First-principles data

Compound	Symmetry	System	Functional	Remark	Result	measured
Ge$_{2}$SSe	Amm2	-	r²SCAN+rVV10	doubtful: it includes the strain energy of another functional's geometry	E$_{form}$ -0.20 eV/atom	-
Na$_{2}$BiVO$_{6}$	R3	on the lattice of Na2BiNbO6	GGA-PBEsol	doubtful	directionally averaged hole effective mass (harmonic mean) 3.364 m_0	-
TiNbSi$_{4}$	F222	-1.6% uniaxial strain along [100]	SevenNet-l3i5 (machine-learned potential)	-	ΔE vs. the undeformed cell 2.270 meV/atom; σ (uniaxial, tension positive) -3.176 GPa	-
HgZn$_{2}$PAs	P4mm	-	LDA	doubtful: it includes the strain energy of another functional's geometry	E$_{form}$ 0.14 eV/atom	-
Ti$_{2}$IrPdSi$_{4}$	Pm	-0.75% uniaxial strain along [010]	r²SCAN	-	distance from iridium to the furthest atom in its first coordination sphere 2.658 angstrom; ⟨ε$_{⊥}$⟩ 0.349 %	-
Cu4FeF7	F-43m	-	r²SCAN	-	magnetization M 0.00 μ_B/atom	-
Sn$_{6}$SSe$_{3}$Te$_{2}$	Pm	-	GGA-PBEsol	-	ρ 6.247 g/cm³; mean nearest-neighbor separation 2.929 angstrom; cell length a 7.404 angstrom; unit-cell parameter b 4.263 angstrom; cell parameter along the c axis 10.41 angstrom; cell angle beta (conventional cell) 90.19 °	-
tungsten monophosphide	P$\bar{6}$m2	-	GGA-PBE	-	volume per atom 14.7 Å^3/atom	WP (Pnma): volume = 14.39 Å³/atom (diffraction)
wurtzite magnesium sulphide	P6$_{3}$mc	-	PET-OMat-S (machine-learned potential)	-	volume per atom 23.1 Å^3/atom	MgS (Fm-3m): volume = 17.61 Å³/atom (diffraction)
TiNb2N3	Immm	-1% uniaxial strain along [001]	GGA-PBE	-	distance from niobium to the furthest atom in its first coordination sphere 2.218 angstrom; ⟨ε$_{⊥}$⟩ 0.322 %	-
MgCdZn$_{2}$Te$_{4}$	Pm	-	GLLB-SC	-	directionally averaged hole effective mass (harmonic mean) 0.298 m_0	-
V$_{3}$Mn$_{3}$Sn$_{2}$	Pm	at 5 GPa	AM05	-	density of states within about 0.2 eV of the Fermi energy 0.860 states/eV per atom; spin polarization near E$_{F}$ 4.32 %; largest local spin magnetic moment μ$_{spin}$ 1.488 μ_B	-
HfTiCN	R3m	-	GGA-PBEsol	-	volume per atom 10.7 Å^3/atom	-
molybdenum(IV) sulfide	-	nanosheet	GGA-PBEsol	-	effective mass of electrons 0.45 m_0	-
lithium manganese dioxide	P2/c	-	GGA-PBE	-	shortest Mn–neighbor distance in the first coordination shell 1.903 angstrom; distance from manganese to the furthest atom in its first coordination sphere 1.946 angstrom	-
WSn4S10	P-3m1	-	rVV10	-	volume per atom 22.6 Å^3/atom	-
Sc$_{2}$Ge$_{2}$S$_{5}$	P$\bar{3}$m1	-	PBEsol0	-	calculated bandgap energy 2.00 eV	-
hcp ruthenium metal	-	-2.4% biaxial strain in the (11-20) plane	GGA-PBEsol	without LO-TO splitting	highest phonon wavenumber at q = 0 (without LO–TO splitting) 310 cm-1	-
ZrSi2C3	P63mc	-	LDA	-	calculated bandgap energy 0.58 eV	-
B2 MgTl	Pm-3m	-	AM05	without LO-TO splitting	highest phonon wavenumber at q = 0 (without LO–TO splitting) 153 cm-1	-
Nb3Sb	Pm-3n	-1.6% biaxial strain in the (001) plane	GGA-PBEsol	-	ρ 9.465 g/cm³; mean nearest-neighbor separation 2.663 angstrom; shortest Nb–neighbor distance in the first coordination shell 2.560 angstrom; distance from niobium to the furthest atom in its first coordination sphere 3.220 angstrom; strain component in the direction normal to (001) 1.166 %	unstrained Nb3Sb (β-W, Pm-3n): density = 8.83 g/cm³
Ti2WAl9	P4/mmm	-2.4% uniaxial strain along [001], other dimensions held	GGA-PBEsol	-	calculated bandgap energy 0.00 eV	-
germanium carbide	P3m1	-4.5% biaxial strain in the (0001) plane	r²SCAN+D3(BJ)	-	static k value 10.0	-
ScGa3N4	Pm-3m	+1.5% biaxial strain in the (110) plane	GFN1-xTB (tight binding)	-	ΔE vs. the undeformed cell 3.313 meV/atom; direction-averaged in-plane stress σ$_{ip}$ (positive for tension) 3.557 GPa	-